Calculated properties

Ta2WVS8 (P3m1, No. 156), neutral sulfur-site vacancy (site 5 of 8), 36 atoms per supercell, pure elements as reference | MACE-MPA-0 (machine-learned potential) (remark: doubtful: it includes the strain energy of another functional's geometry) | energy of formation: 0.8 eV
Ba2FeWO6 (Fm-3m, No. 225) | DFT-r2SCAN | N(E) within ~0.4 eV of E_F: 0.252 states/eV per atom | degree of spin polarisation around E_F: -99.76 % | maximum atom-resolved spin moment: 3.761 μ_B [measured: Ba2FeWO6 (I4/m): ordered moment = 3.49 μB (for Fe, 10 K, neutron powder diffraction)]